How well do first-principles methods describe orthorhombic ZnSb?

Density
- calculated, r2SCAN+rVV10: 6.46 g/cm³
- calculated, DFT (PBE): 6.161 g/cm³
- calculated, r2SCAN meta-GGA: 6.355 g/cm³
- calculated, r2SCANh: 6.37 g/cm³
- calculated, DFT (PBEsol): 6.526 g/cm³
- calculated, DFT-LDA: 6.715 g/cm³
- calculated, HSE06 hybrid DFT: 6.29 g/cm³
- lab: 6.38 g/cm³

Longitudinal speed of sound
- calculated, r2SCAN meta-GGA: 4.01 km/s
- calculated, BEEF-vdW: 3.57 km/s
- calculated, rev-vdW-DF2: 3.73 km/s
- calculated, r2SCAN+D4: 4.05 km/s
- calculated, DFT (PBE): 3.72 km/s
- calculated, r2SCAN+rVV10: 4.06 km/s
- calculated, PBE+D3: 3.85 km/s
- calculated, DFT-LDA: 4 km/s
- calculated, rVV10: 3.68 km/s
- calculated, optB86b-vdW: 3.78 km/s
- calculated, AM05: 3.83 km/s
- calculated, vdW-DF2: 2.96 km/s
- calculated, DFT (PBEsol): 3.89 km/s
- calculated, revPBE: 3.62 km/s
- lab: 4.088 km/s (polycrystal, 295 K, ultrasonic pulse-echo)